Computed values

Calculations on the (100) surface of TaW2Mo2 (C2/m) (19.4 Å film) with DFT-r2SCAN yield a workfunction of 4.3 eV. With r2SCAN+SOC, we obtain for a sheet of 1T-TiSSe (P3m1) (5 layers) a workfunction of 5.6 eV. With DFT-PBEsol, we obtain for the RuCoSi₂(110) surface (P4/mmm, No. 123) (film 4.1 angstroms in thickness) a workfunction of 5.1 eV. Calculations on the Ba₃Al₂Si₂(010) surface (Immm, No. 71) (film 12.5 angstroms in thickness) with DFT-PBE yield a workfunction of 1.8 eV. With DFT-r2SCAN, we obtain for the ThAg₂(112̄0) surface (P6/mmm, No. 191) (film 9.6 angstroms in thickness) a workfunction of 3.7 eV. With DFT-PBE, we obtain for the BaCoNiAs₂(100) surface (I4̄m2, No. 119) (film 6.1 angstroms in thickness) a workfunction of 3.4 eV. With PBEsol+D3, we obtain for a Sn atom occupying a Ga lattice site (Sn_Ga) in a sheet of GaSe (site fraction 1/18) (remark: doubtful) a workfunction of 4.0 eV. When PdCoO2 (R-3m) is measured, the work function is 7.8 eV (single crystal, (0001) face, scanning tunnelling microscopy). With DFT (LDA), we obtain for the delafossite PdCoO₂(112̄0) surface (film 5.7 angstroms in thickness) a workfunction of 5.1 eV. With DFT-PBEsol, we obtain for the ordered Ba₀.₅Ca₀.₅Si₂(110) surface (C222₁, No. 20) (film 19.5 angstroms in thickness) a workfunction of 2.7 eV. Calculations on a slab model of the (110) surface of Au₃CuIn₂ (~8 Å thick, outermost In replaced by Sn) with DFT (LDA) yield a workfunction of 4.8 eV. With revPBE, we obtain for the PdAg₂(001) surface (Immm, No. 71) (film 17.3 angstroms in thickness) a workfunction of 4.2 eV. Measurements on NbN (phase not stated) find a work function of 3.92 eV. Calculations on the WC-type NbN(112̄0) surface (film 7.3 angstroms in thickness) with DFT-PBEsol yield a workfunction of 4.1 eV.